Calculated properties

MACE-MPA-0 (machine-learned potential) predicts that BiSbSe3 in Immm has a formation energy of -0.11 eV/atom.
DFT (PBEsol) predicts that Ba$_2$AgSb in Fm$\bar{3}$m (ε$_{biax}$ = +3% in the (001) plane) (remark: without LO-TO splitting) has a highest phonon wavenumber at q = 0 (without LO–TO splitting) of 87 1/cm.
r2SCAN meta-GGA gives CdSbS$_2$Br in C2/m (under uniaxial strain of +3% in the [100] direction) a unit-cell parameter a of 13.46 Å, a b of 3.918 Å, a cell parameter along the c axis of 9.740 Å, a theoretical density of 4.893 g cm⁻³, a nearest-neighbor distance averaged over all atoms of 2.594 Å and a shortest S–X distance (X in the first shell) of 2.472 Å. Experimentally, CdSbS2Br (C2/m) has a = 12.938 Å (293.15 K, X-ray diffraction, on the paper's own axes).
DFT (PBE) gives TiCo$_2$Al in P4/mmm (ε$_{biax}$ = +1% in the (001) plane) an average band velocity magnitude at E$_F$ of 2.719 10⁵ m/s, a maximum local spin moment of 0.611 μB, a strain energy per atom of 2.306 meV atom⁻¹ and a mean in-plane normal stress in the tension-positive convention of 2.425 GPa. In the lab, unstrained TiCo2Al (Fm-3m) shows an ordered moment of 0.35 μB (for Co).
MACE-MPA-0 (machine-learned potential) predicts that HfSiN2O in Cm has a cell volume per atom of 14.3 Å³ per atom.
DFT (PBEsol) predicts that beta-MoGe$_2$ (under biaxial strain of +1% in the (001) plane, other dimensions fixed) (remark: without LO-TO splitting) has a highest phonon wavenumber at q = 0 (without LO–TO splitting) of 261 1/cm.
PBE+D3(BJ) gives CsSb$_2$Se$_4$ in P$\bar{1}$ (ε$_{biax}$ = +3% in the (001) plane) a cell volume per atom of 31.5 Å³ per atom.
DFT (PBE) gives Cd$_2$HgZnS$_4$ in P3m1 a cell volume per atom of 24.7 Å³ per atom.
PBE+D3(BJ) predicts that chloromagnesite (MgCl$_2$) (remark: without LO-TO splitting) has a highest phonon wavenumber at q = 0 (without LO–TO splitting) of 348 1/cm.
DFT-LDA gives AlB$_2$N$_2$P in P$\bar{6}$m2 a cell volume per atom of 12.7 Å³ per atom.
DFT (PBEsol) gives BaSrTi2O6 in Fm-3m (remark: doubtful: the cells may differ in a second way, such as a distortion that only some of them made, so their differences needn't come from the stated change) a theoretical density of 5.693 g cm⁻³ and a nearest-neighbor distance averaged over all atoms of 2.129 Å.
revPBE predicts that L12 Ni$_3$Mn in Pm$\bar{3}$m has a calculated E$_{gap}$ of 0.00 eV. As measured, it has a band gap of 0 eV (ordered fcc, metallic, no gap).
DFT (PBEsol) predicts that TaNbRu$_2$Co$_2$ in Imm2 has a unit-cell parameter a of 4.783 Å, a b of 4.981 Å, a cell parameter along the c axis of 6.887 Å, a theoretical density of 12.02 g cm⁻³ and a nearest-neighbor distance averaged over all atoms of 2.546 Å.
DFT (PBE) predicts that Ba2AlNbO6 in Fm-3m has a bulk modulus B$_0$ of 159 GPa.
DFT (PBE) predicts that perovskite GdScO$_3$ (under biaxial strain of -1.5% in the (001) plane, other dimensions fixed) has a maximum local spin moment of 6.774 μB, a strain energy per atom of 7.506 meV atom⁻¹ and a mean in-plane normal stress in the tension-positive convention of -5.965 GPa.
DFT-LDA gives MgZn$_3$O$_4$ in Pm (+4.5% shear, axes [100] and [001]) an average electron effective mass of 0.20 m_0.